DFT (PBE) predicts that Au10SnBi [C2] (+0.8% [100] uniaxial strain) has a V/N of 19.4 Å³/atom.
DFT-LDA predicts that diopside (CaMgSi2O6) has a V/N of 10.6 Å³/atom. In the lab, CaMgSi2O6 (C2/c) shows a volume of 10.98 Å³/atom (diffraction).
SevenNet-l3i5 (machine-learned potential) gives Zn3SeTe2 [I-4m2] a V/N of 27.5 Å³/atom.
MACE-MPA-0 (machine-learned potential) gives Y4AlN5 [R-3m] a V/N of 13.5 Å³/atom.
GFN1-xTB (tight binding) predicts that CuPt-ordered In2PAs (ε_biax = -1.5% in the (0001) plane) has a V/N of 26.8 Å³/atom.
DFT-LDA gives Ag3In3Sn2 [Pmm2] a V/N of 21.7 Å³/atom.
r2SCAN meta-GGA gives Sr3GeSe [P3m1] a V/N of 34.9 Å³/atom.
LAK predicts that Nb2CN [P-3m1] has a V/N of 11.2 Å³/atom.
DFT (PBE) gives Cd3B2Sn3C2 [P-6m2] a V/N of 18.2 Å³/atom.
PET-OMAD-S (machine-learned potential) predicts that phenacite-type Ge3N4 (ε_biax = -1.2% in the (0001) plane) has a V/N of 12.1 Å³/atom.
PET-MAD-S 1.6+D3(BJ) (machine-learned potential) predicts that Cd2ZnTe3 [Cc] has a V/N of 32.2 Å³/atom.
PET-MAD-S 1.6 (machine-learned potential) predicts that ScAlN2 [P3m1] has a V/N of 12.4 Å³/atom.
rigid-ion Morse (force field) gives normal spinel Mg2TiO4 [Fd-3m] (at 2.5 GPa) a V/N of 10.6 Å³/atom.
DFT (PBE) predicts that ZrRu3C [Pm-3m] (pressurized to 4 GPa) has a V/N of 13.6 Å³/atom.
DFT (PBEsol) gives Hg7S5Se2 [R3m] a V/N of 26.5 Å³/atom.
PET-OMat-S (machine-learned potential) predicts that TiAl [P-6m2] (ε_biax = +0.8% in the (11-20) plane) has a V/N of 16.7 Å³/atom.
PET-OMat-S (machine-learned potential) predicts that YSc7N8 [P2/m] (ε_biax = -4.5% in the (001) plane) has a V/N of 11.1 Å³/atom.
DFT (PBE) gives TaNbC2 [R-3m] (ε_biax = +1.2% in the (0001) plane) a V/N of 11.4 Å³/atom.
PET-OMat-S+D3(BJ) (machine-learned potential) gives Mo2S2SeTe [P3m1] a V/N of 19.5 Å³/atom.
r2SCAN meta-GGA predicts that rock-salt PbSe [Fm-3m] has a V/N of 29.4 Å³/atom. In experiments on it, the volume is 28.67 Å³/atom (298 K, diffraction).
DFT (PBEsol) predicts that Al4SbP3 [P-43m] (-1% uniaxial strain along [001]) has a V/N of 22.4 Å³/atom.
rev-vdW-DF2 predicts that MoSeTe [P-6m2] has a V/N of 23.0 Å³/atom.
DFT (PBE) gives Zn2STe [R3m] a V/N of 24.9 Å³/atom.
PET-OMAD-S (machine-learned potential) gives WSiC2 [P3m1] (at 8 GPa) a V/N of 11.1 Å³/atom.
DFT (PBE) predicts that LaYO3 [P21/m] has a V/N of 15.2 Å³/atom.
DFT (PBEsol) predicts that KMgSb [P4/nmm] has a V/N of 31.0 Å³/atom. Measurements on KMgSb (P4/nmm) find a volume of 31.65 Å³/atom (diffraction).
r2SCAN meta-GGA gives Cs2NaLaCl6 [P4/mmm] (pressurized to 6 GPa) a V/N of 28.1 Å³/atom.
PET-OMat-S (machine-learned potential) predicts that Ti3Mo3Al2C4 [P3m1] (-1% biaxial strain in the (10-10) plane) has a V/N of 12.4 Å³/atom.
r2SCAN meta-GGA predicts that α-quartz GeO2 [P3121] has a V/N of 13.6 Å³/atom. When it is measured, the volume is 13.54 Å³/atom (298 K, diffraction).
PET-OMat-S (machine-learned potential) predicts that NiPt3Al6 [P3m1] has a V/N of 15.7 Å³/atom.
MACE-MPA-0 (machine-learned potential) gives CoSb6Te2 [P-62m] (at 3 GPa) a V/N of 25.5 Å³/atom.
MACE-MPA-0 (machine-learned potential) gives Cu2InSb [Pmma] a V/N of 19.4 Å³/atom.